Computed values

CsRbBr2 (R-3m) by PBE+D3 → bulk elastic modulus 10 GPa
B1 lanthanum nitride by r2SCAN meta-GGA → bulk elastic modulus 138 GPa [experiment: bulk modulus = 135.5 GPa (powder, high-pressure XRD)]
Pd2Cu2InGa (P-6m2) by MACE-MPA-0 (machine-learned potential) → bulk elastic modulus 126 GPa
Na6SiTe (#187) by PET-OMat-S (machine-learned potential) → bulk elastic modulus 16 GPa
2H-aluminum phosphide by MACE-MPA-0 (machine-learned potential) → bulk elastic modulus 92 GPa [experiment: AlP (F-43m): bulk modulus = 95 GPa]
RbSnI3 (rubidium tin iodide) (#221) by RPBE → bulk elastic modulus 13 GPa
ThCdSe3 (Cmcm) by SevenNet-l3i5 (machine-learned potential) → bulk elastic modulus 66 GPa
hcp iron by GGA-PBE (remark: doubtful) → bulk elastic modulus 291 GPa [experiment: Fe (phase not stated): bulk modulus = 172.1 GPa (80 K)]
Mo3W5N8 (#8) by PET-OMat-S (machine-learned potential) → bulk elastic modulus 332 GPa
O3-sodium cobalt oxide by GGA-PBEsol → bulk elastic modulus 153 GPa
ZrGe (Fm-3m) by PET-MAD-S 1.6 (machine-learned potential) → bulk elastic modulus 116 GPa
Mg3Co5O8 (#6) by rigid-ion Morse (force field) (remark: not the ground state) → bulk elastic modulus 117 GPa
CdZnS2 (#156) by PET-OMAD-S (machine-learned potential) → bulk elastic modulus 66 GPa
Hf3AlC (#221) by DFT-LDA → bulk elastic modulus 169 GPa
luzonite AlGa3As4 (P-43m) by GFN1-xTB (tight binding) → bulk elastic modulus 48 GPa
In2PAs (#5) by GFN1-xTB (tight binding) → bulk elastic modulus 60 GPa
HfGeO4 (hafnium germanate) (#125) by SevenNet-0 (machine-learned potential) → bulk elastic modulus 237 GPa [experiment: HfGeO4 (I41/a): bulk modulus = 242 GPa]
fluorite-type CoSi2 (Fm-3m) by GFN1-xTB (tight binding) → bulk elastic modulus 174 GPa [experiment: CoSi2 (Fm-3m): bulk modulus = 158 GPa (298 K, 660 A film on Si(100), from fitted C11 and C12, Brillouin scattering)]
MgZnAl4O8 (Cm) by rigid-ion Morse (force field) → bulk elastic modulus 215 GPa
Cu2Cd3Sn3O8 (#5) by SevenNet-0+D3(BJ) (machine-learned potential) (remark: doubtful: it relaxed to a cell whose proportions differ from the given one's by over 8%) → bulk elastic modulus 59 GPa
TlCl (thallium chloride) (#225) by DFT-LDA → bulk elastic modulus 29 GPa [experiment: TlCl (Pm-3m): bulk modulus = 23.6 GPa]
CeCrAsS (P4/nmm) by PET-OMat-S (machine-learned potential) → bulk elastic modulus 40 GPa
rutile nickel fluoride by GGA-PBE → bulk elastic modulus 109 GPa [experiment: bulk modulus = 119 GPa]
HfTaMoSi6 (P2) by MACE-MPA-0 (machine-learned potential) → bulk elastic modulus 216 GPa
TiSiO4 (titanium orthosilicate) (#216), on the lattice of ZrSiO4 by GGA-PBEsol → bulk elastic modulus 65 GPa
CoPdFe (P-3m1) by MACE-MPA-0 (machine-learned potential) → bulk elastic modulus 164 GPa
B4SbP3 (#215) by PET-OMAD-S (machine-learned potential) → bulk elastic modulus 140 GPa
Hf5C2N3 (C2/m) by MACE-MPA-0 (machine-learned potential) → bulk elastic modulus 289 GPa
In3GaTeSe3 (#156) by PET-MAD-S 1.6+D3(BJ) (machine-learned potential) → bulk elastic modulus 28 GPa
CoNi2Sn6 (#71) by PET-OMat-S (machine-learned potential) → bulk elastic modulus 80 GPa
Si3C2Ge (Cm) by PET-MAD-S 1.6 (machine-learned potential) → bulk elastic modulus 151 GPa
LiPtAgGa (#216) by MACE-MPA-0 (machine-learned potential) → bulk elastic modulus 98 GPa